Ti₂Si₃C₅ (No. 156), -0.5% strain applied along the [0001] axis by GGA-PBEsol => computed bandgap energy 1.17 eV
CsNi₂O₃ (cesium nickel oxide) (No. 12) by PBE+U => maximum site-projected spin moment 1.750 μB
ScGa₂AlO₆ (scandium gallium aluminum oxide) (No. 146), ε_biax = +1.5% in the (0001) plane by GGA-PBE => mean in-plane stress σ_∥ (positive = tensile) 6.085 GPa
Ca₃Ru₂O₇ (calcium ruthenium oxide) (No. 139), lattice parameters set to Sr₃Ru₂O₇ values by GGA-PBEsol (remark: doubtful) => maximum site-projected spin moment 1.075 μB; vs observed: unstrained Ca3Ru2O7 (orthorhombic bilayer Ruddlesden-Popper, Cmc21): ordered moment 1.95 μB (single crystal, for Ru, vibrating sample magnetometry)
HgFeAl₄Se₈ (mercury iron aluminum selenide) (No. 216), ε_biax = +2.25% in the (001) plane by PET-OMat-S+D3(BJ) (machine-learned potential) => total energy per atom referenced to zero strain 4.415 meV atom⁻¹, mean in-plane stress σ_∥ (positive = tensile) 1.383 GPa
A15 Cr3Pt (Pm-3n), started as Pm-3n by revTPSS => enthalpy of formation 0.04 eV/atom
Bi₂SSeTe, sheet, in-plane strain: -1.5%, biaxial by GGA-PBEsol (remark: doubtful) => EA 4.50 eV
CaCdHg₆S₈ (calcium cadmium mercury sulfide) (No. 111), at 4 GPa by HSE06@PBE => computed bandgap energy 1.15 eV
BiFeAl2O6 (R3) by GGA-PBE (remark: not the ground state; doubtful) => electron effective mass 4.04 m0
W₂Mo₂S₇Se (No. 6) by HSE06@PBE => computed bandgap energy 1.34 eV
CsAg₂Cl₃ (cesium silver chloride) (No. 63) by rev-vdW-DF2 => enthalpy of formation -1.10 eV/atom
AuAl₂Bi₂ intermetallic (No. 15) by GGA-PBEsol => enthalpy of formation -0.07 eV/atom
FeIrNi2 (Fm-3m) by SevenNet-0 (machine-learned potential) => average volume per atom 11.8 A^3/atom
ordered Mg₀.₃₇₅Zn₀.₆₂₅O (No. 5) by HSE06@PBE => computed E_g^dir 3.407 eV
ordered Mg₀.₅Zn₀.₅O (No. 187), -2.25% equibiaxial strain in (10-10), other strain components zero by GGA-PBEsol => mean nearest-neighbour distance 1.984 Å, shortest O nearest-neighbour distance 1.983 Å, longest center-to-vertex distance in the O coordination polyhedron 2.090 Å
In₃AsSb₂ (No. 44), at 1 GPa by GGA-PBEsol => average volume per atom 31.8 A^3/atom